Simulation summary

## monoclinic Ga$_4$Al$_3$As$_7$ in No. 8
GFN1-xTB (tight binding) results
atomic volume: 23.0 Å3/atom

## hexagonal Ag$_4$In in No. 187
PBE+D4 results
density of states within about 0.2 eV of the Fermi energy: 0.245 states/eV per atom

## cubic NaLaHfTiO$_6$ in No. 216
LAK results
remark: doubtful
conduction-band effective mass: 0.69 m₀

## monoclinic NiPtGeSi in No. 6
PET-OMat-S (machine-learned potential) results
ΔH$_f$: -0.46 eV per atom

## Ba2PbHf3O9 in P4/mmm, +1.5% biaxial strain in the (110) plane, other dimensions held
GGA-PBE results
calculated band gap: 3.21 eV

## trigonal Cu$_2$Al$_3$ in No. 164
SevenNet-0 (machine-learned potential) results
ΔH$_f$: -0.18 eV per atom

## rhombohedral Sb in No. 166, under uniaxial strain of +2% in the [11-20] direction
PET-OMAD-S (machine-learned potential) results
atomic volume: 30.0 Å3/atom
measured: unstrained Sb (R-3m): volume 29.96 Å³/atom (4 K, diffraction)

## trigonal Ti$_2$Si$_3$C$_5$ in No. 156, under uniaxial strain of -1% in the [0001] direction
HSE06 results
remark: doubtful: it includes the strain energy of another functional's geometry
E$_{strained}$ − E$_{unstrained}$: 0.899 meV per atom